First-principles data

[DFT (r2SCAN)] NiSbTe [P213, #198]: bulk modulus = 87 GPa
[DFT-PBEsol] Rh2InGa [P4/mmm, #123]: shear modulus G = 76 GPa, E-modulus = 202 GPa
[r2SCAN+rVV10] KCaAs [P4/nmm, #129], (001)-oriented surface: E_surf = 0.3 J/m2
[DFT (r2SCAN)] V2SiC [P63/mmc, #194], rich: C: surface formation energy of the most favourable termination of the easiest face at the C-rich extreme = 2.05 J/m2, work function of the most stable termination of the lowest-energy surface in the C-rich limit = 4.10 eV
[r2SCAN+rVV10] rhombohedral Bi2Te3, spin-unpolarized: formation energy from the elements = -0.3 eV per atom [observed: Bi2Te3 (R-3m): formation enthalpy -79.1 kJ/mol (at 298 K, by electromotive force measurements)]
[r2SCAN+U] Sr2CrO4 [I4/mmm, #139]: atomic volume = 13 Å³ per atom [observed: Sr2CrO4 (Pna21): volume 14.80 Å³/atom (diffraction)]
[a hydrogen-like model (on r2SCAN's band mass)] wurtzite InAs [P63mc], C on As's site (remark: a hydrogen-like estimate): acceptor level above the VBM = 0.04 eV, depth of the defect's deepest level from the nearer band edge = 0.04 eV
[the study of a defect (r2SCAN+rVV10, against HSE06's band edges)] Ag2GeTe2S [Cmc21, #36], interstitial Na atom: E_form (mid-gap Fermi level, growth conditions favoring the defect) = 0.99 eV, interstitial E_f at EF = Eg/2 (elemental chemical potential) = -1.22 eV
[RPBE] IrGe [Pnma, #62], (011)-oriented surface: hydrogen adsorption energy calculated with the RPBE functional = -0.36 eV, *OH adsorption energy ΔE from RPBE = -0.08 eV, ΔE_H* − ΔE_OH* from RPBE = -0.28 eV
[r2SCANh] CaMg8Hg3S12 [P1]: theoretical lowest direct bandgap = 2.97 eV, theoretical band gap including spin-orbit coupling = 2.96 eV, density = 3.53 g/cm^3, energy above the convex hull of competing phases = 63 meV per atom
[BEEF-vdW, on RPBE's structures] Rh2Ta9S6 [P-62m, #189], (10-10)-oriented surface: H adsorption energy (BEEF-vdW) = -0.88 eV
[r2SCAN+rVV10] MnMo2Te4 [C2/m, #12]: density = 7.41 g/cm^3, energy above the convex hull of competing phases = 118 meV per atom, E_coh = 3.87 eV per atom
[HSEsol] Tl24PbMg3Cl32 [Pm-3m, #221]: atomic volume = 33 Å³ per atom
[r2SCAN+DMFT at 600 K] Ti3O5 [Cmcm], double counting: following, kelvin: 600: magnetic-ion contribution to the states at the poorer edge of the DMFT gap (0 if there is no gap or a wide band sets it) = 0.00 %
[DFT (r2SCAN)] Zr3CuS [Cmcm, #63], (110)-oriented surface: E_surf = 1.6 J/m2
[DFT (r2SCAN)] PbOs2O6 [P-31m, #162]: elongation of the Wulff shape = 1, flatness of the minimum-surface-energy crystal shape = 2.21, average surface energy γ_avg of the Wulff particle = 0.66 J/m2, 5 nm particle formation energy = -1.082 eV per atom, Wulff shape sphericity Ψ = 0.84, relative area of the {0001} form in the equilibrium morphology = 35.2 %
[DFT (r2SCAN)] Ni2PtGa [P4/mmm, #123], neutral Ni vacancy, nickel chemical potential at its upper limit: formation energy = 1.2 eV
[HSE06 with spin-orbit coupling] Tl2PbS2 [P-3m1]: theoretical bandgap energy = 0.0 eV
[DFT (r2SCAN)] TiMoN2 [Pnma, #62], neutral N vacancy, nitrogen chemical potential at its upper limit: formation energy = 1.8 eV
[r2SCANh] YGa15As12P4 [R3m, #160]: net spin moment = 0.0 μ_B/atom
[r2SCANh] Mg16TiSn7Ge8P32 [I-4, #82]: atomic volume = 23 Å³ per atom
[DFT (r2SCAN)] Fe4CoGe2 [R-3m, #166]: atomic volume = 12 Å³ per atom
[DFT (r2SCAN)] BaGe5 [Imma, #74]: net spin moment = 0.0 μ_B/atom
[DFT (r2SCAN)] HfZrIr [Pnma]: density = 12.66 g/cm^3, energy above the convex hull of competing phases = -15 meV per atom, E_coh = 7.20 eV per atom, density of states at the Fermi energy = 0.72 per eV per atom
[a search for surface states (r2SCAN+rVV10)] MgHgCd2Se4 [I-42m, #121] (remark: may differ on a face or cut of like energy): theoretical in-gap extent of unoccupied surface states below the bulk CBM = 0.00 eV, theoretical extension of filled surface states into the gap from the valence band edge = 0.02 eV, theoretical portion of the bandgap spanned by surface states = 0.02 eV
[r2SCAN+rVV10] Zr3TiN4 [R-3m]: shear modulus G = 167 GPa, E-modulus = 415 GPa
[DFT (r2SCAN)] Y4N3 [R-3m], (0001) surface: vacuum work function = 4.3 eV
[r2SCAN+rVV10] NaCN2H [Pbcm, #57]: density = 1.89 g/cm^3, energy above the convex hull of competing phases = 45 meV per atom, E_coh = 4.53 eV per atom
[DFT (r2SCAN)] Ag8Al8PoS15 [C2, #5]: atomic volume = 22 Å³ per atom
[DFT (r2SCAN)] In2BiTe [P-3m1, #164]: net spin moment = 0.0 μ_B/atom
[hybrid DFT (HSE06)] AgS2 [Pa-3, #205]: formation energy from the elements = 0.0 eV per atom
[r2SCAN+U] Ca16MnV15O48 [P-1, #2]: shear modulus G = 106 GPa, E-modulus = 269 GPa